DFT results

Crystal, Space group, Case, Theory, Remark, top zone-centre optical mode [cm-1], measured
rocksalt nickel(II) oxide, -, at 5 GPa, rigid-ion Morse (force field), without LO-TO splitting, 384, "NiO (Fm-3m): highest zone-centre phonon = 399 cm⁻¹ (at room temperature, by infrared reflectivity, on a single crystal)"
delta-hafnium mononitride, -, -, GGA-PBE, without LO-TO splitting, 488, -
Ge2Bi2Se2Te3, Cm, -, PET-OMat-S (machine-learned potential), without LO-TO splitting, 198, -
orthorhombic CuPt3, #47, at 2.5 GPa, PET-MAD-S 1.6 (machine-learned potential), without LO-TO splitting, 204, -
rhombohedral GeIn2STe3, #160, -, DFT-LDA, without LO-TO splitting, 209, -
cubic Sc4ZnMgO8, #216, -, MACE-MPA-0+D3(BJ) (machine-learned potential), without LO-TO splitting, 604, -
HfO2, P42/nmc, +1% biaxial strain in the (001) plane, GGA-PBE, without LO-TO splitting, 630, unstrained HfO2 (P21/c): highest zone-centre phonon = 773 cm⁻¹ (Raman scattering)
hcp lithium metal, #194, +1.2% biaxial strain in the (11-20) plane, SevenNet-l3i5 (machine-learned potential), without LO-TO splitting, 258, -
TiZrSe4, -, "2D sheet, +0.8% biaxial strain in its plane", GGA-PBE, without LO-TO splitting, 269, -
PbGe, F-43m, -, GGA-PBEsol, without LO-TO splitting, 180, -
CuPt-ordered GaInP2, #160, +1.5% uniaxial strain along [0001], GFN1-xTB (tight binding), without LO-TO splitting, 339, "unstrained GaInP2 (alloy, F-43m): highest zone-centre phonon = 372 cm⁻¹ (infrared transmission)"
tetragonal zirconium dioxide, -, -3.6% biaxial strain in the (110) plane, GGA-PBE, without LO-TO splitting, 673, "unstrained ZrO2 (tetragonal, P42/nmc): highest zone-centre phonon = 648 cm⁻¹ (powder, Raman spectroscopy)"